{"formula": "Ti2Zn3Al3", "sg": "Pmmm", "xc": "DFT-r2SCAN", "lattice constant a [Å]": 3.911, "lattice constant b [Å]": 3.941, "lattice constant c [Å]": 7.735, "density [g/cm³]": 5.193, "mean distance to the nearest neighbour [Å]": 2.743}
{"formula": "Cu7 Ni3", "sg": "#12", "xc": "DFT-r2SCAN", "lattice constant a [Å]": 12.75, "lattice constant b [Å]": 3.556, "lattice constant c [Å]": 5.008, "density [g/cm³]": 9.281, "mean distance to the nearest neighbour [Å]": 2.487, "β of the conventional cell [°]": 101.9}
{"formula": "Hf1 Se8 Ta1 Ti1 Zr1", "sg": "#8", "case": "under 4 GPa", "xc": "r²SCAN+D3(BJ)", "lattice constant a [Å]": 13.29, "lattice constant b [Å]": 3.569, "lattice constant c [Å]": 12.40, "density [g/cm³]": 7.228, "mean distance to the nearest neighbour [Å]": 2.571, "shortest distance from Hf to its first shell of neighbours [Å]": 2.590}
{"formula": "Ba1 In8 Ir2 Rh4 Sr1", "sg": "#10", "xc": "DFT-r2SCAN", "lattice constant a [Å]": 7.803, "lattice constant b [Å]": 4.502, "lattice constant c [Å]": 10.40, "density [g/cm³]": 9.099, "mean distance to the nearest neighbour [Å]": 2.830, "β of the conventional cell [°]": 104.4}
{"formula": "Cu3 Sb4", "sg": "#12", "case": "under 7.5 GPa", "xc": "DFT-PBEsol", "lattice constant a [Å]": 12.06, "lattice constant b [Å]": 4.081, "lattice constant c [Å]": 5.680, "density [g/cm³]": 8.646, "mean distance to the nearest neighbour [Å]": 2.622, "mean distance from the Cu site to its first shell of neighbours [Å]": 2.703}
{"formula": "Cu2 Se4 Sr1", "sg": "#88", "xc": "DFT-r2SCAN", "remark": "doubtful: two programs disagree under PBEsol", "lattice constant a [Å]": 7.753}
{"formula": "Ir8Ni3", "sg": "C2/m", "case": "at 2.5 GPa", "xc": "DFT-r2SCAN", "lattice constant a [Å]": 8.428, "lattice constant b [Å]": 3.729, "lattice constant c [Å]": 9.599, "density [g/cm³]": 19.50, "mean distance to the nearest neighbour [Å]": 2.634, "shortest distance from Ir to its first shell of neighbours [Å]": 2.625}
{"formula": "CBr2Se4", "sg": "Pna21", "case": "+0.75% uniaxial strain along [010]", "lab value": "CBr2Se4 (Pna21): a = 21.169, b = 4.176, c = 8.496 Å (diffraction, on the paper's own axes)", "xc": "HSE06+D3", "lattice constant a [Å]": 21.20, "lattice constant b [Å]": 4.475, "lattice constant c [Å]": 8.554, "density [g/cm³]": 3.992, "mean distance to the nearest neighbour [Å]": 2.114, "shortest distance from C to its first shell of neighbours [Å]": 1.828}
{"formula": "Hf2 S8 Sn1 Zr1", "sg": "#1", "case": "under 1.5 GPa", "xc": "r²SCAN+D3(BJ)", "lattice constant a [Å]": 6.796, "lattice constant b [Å]": 7.238, "lattice constant c [Å]": 11.14, "density [g/cm³]": 5.249, "mean distance to the nearest neighbour [Å]": 2.526, "shortest distance from Zr to its first shell of neighbours [Å]": 2.534}
{"formula": "As1 B2 Bi1", "sg": "#160", "case": "-2% uniaxial strain parallel to [112̄0]", "xc": "DFT-r2SCAN", "lattice constant a [Å]": 3.632, "lattice constant c [Å]": 35.82, "density [g/cm³]": 7.532, "mean distance to the nearest neighbour [Å]": 2.148, "shortest distance from Bi to its first shell of neighbours [Å]": 2.262, "longest distance from Bi to its first shell of neighbours [Å]": 2.396}
{"formula": "URh2Si2", "sg": "Fmmm", "case": "+0.75% biaxial strain in the (110) plane", "xc": "DFT-PBEsol", "lattice constant a [Å]": 5.591, "lattice constant b [Å]": 5.657, "lattice constant c [Å]": 10.06, "density [g/cm³]": 10.44, "mean distance to the nearest neighbour [Å]": 2.504, "shortest distance from Si to its first shell of neighbours [Å]": 2.345}
{"formula": "Hf2 S6 Ti1", "sg": "#162", "xc": "r²SCAN+rVV10", "lattice constant a [Å]": 6.162, "lattice constant c [Å]": 5.823, "density [g/cm³]": 5.179, "mean distance to the nearest neighbour [Å]": 2.466}